fluorite-type Cl2Sr
functional: r2SCANh
calculated minimum direct band gap: 6.73 eV
experimental value: band gap = 7.5 eV (Cl K and L2)

monoclinic BLiO3Sr [P2_1/c], on the r2SCAN structure
functional: G₀W₀@r2SCAN, plus r2SCAN's shift by spin-orbit coupling
calculated minimum direct band gap: 7.80 eV

orthorhombic Cs2CuNbSe4 [Fddd], on the r2SCAN+rVV10 structure
functional: LC-ωPBE
calculated minimum direct band gap: 7.56 eV

monoclinic In2Li2S6Si [Cc], on the r2SCAN structure
functional: G₀W₀@HSE06
calculated minimum direct band gap: 4.10 eV
experimental value: band gap = 3.61 eV

β-CdTeO3 [Pnma]
functional: PBE0
calculated minimum direct band gap: 4.66 eV

thio-LISICON GeLi4S4, on the r2SCAN structure
functional: DD-RSH-CAM with spin-orbit coupling
calculated minimum direct band gap: 4.78 eV
experimental value: band gap = 4.13 eV (orthorhombic)

β-K3AlF6 [I4/m]
functional: r2SCAN+D3
calculated minimum direct band gap: 7.71 eV

monoclinic BaS2Sn [P2_1/c]
functional: r2SCAN0
calculated minimum direct band gap: 3.26 eV
experimental value: band gap = 2.4 eV (monoclinic)

monoclinic S3Zr [P2_1/m]
functional: MS2
calculated minimum direct band gap: 1.45 eV
experimental value: smallest direct gap = 2.57 eV (ZrSe3 type, single crystal, E perpendicular to b, optical absorption)

orthorhombic N5Ta3
functional: vdW-DF-cx
calculated minimum direct band gap: 1.43 eV

monoclinic AlCaN3Si [Cc]
functional: AM05
calculated minimum direct band gap: 3.38 eV
experimental value: AlCaN3Si (alloy, Cmc21): band gap = 5.0 eV

monoclinic AuCl4Rb [C2/c], on the r2SCAN+rVV10 structure
functional: G₀W₀@r2SCAN
calculated minimum direct band gap: 4.44 eV

rhombohedral Sb2Te3 [R-3m]
functional: B3LYP
remark: it relaxed far from the starting structure
calculated minimum direct band gap: 1.54 eV

α-IO7Sb5, on the r2SCAN+rVV10 structure
functional: TASK
calculated minimum direct band gap: 3.71 eV
experimental value: optical gap = 3.3 eV (2MC, single crystal, 298 K, optical absorption edge)

Ag8GeS6 [Pna21]
functional: rev-vdW-DF2
remark: it relaxed far from the starting structure
calculated minimum direct band gap: 0.52 eV
experimental value: band gap = 1.39 eV (single crystal, photocurrent quantum yield spectra)

sphalerite TeZn, on the r2SCAN+rVV10 structure
functional: an optimally tuned hybrid with spin-orbit coupling
calculated minimum direct band gap: 2.35 eV
experimental value: band gap = 2.25 eV (sphalerite, at Γ)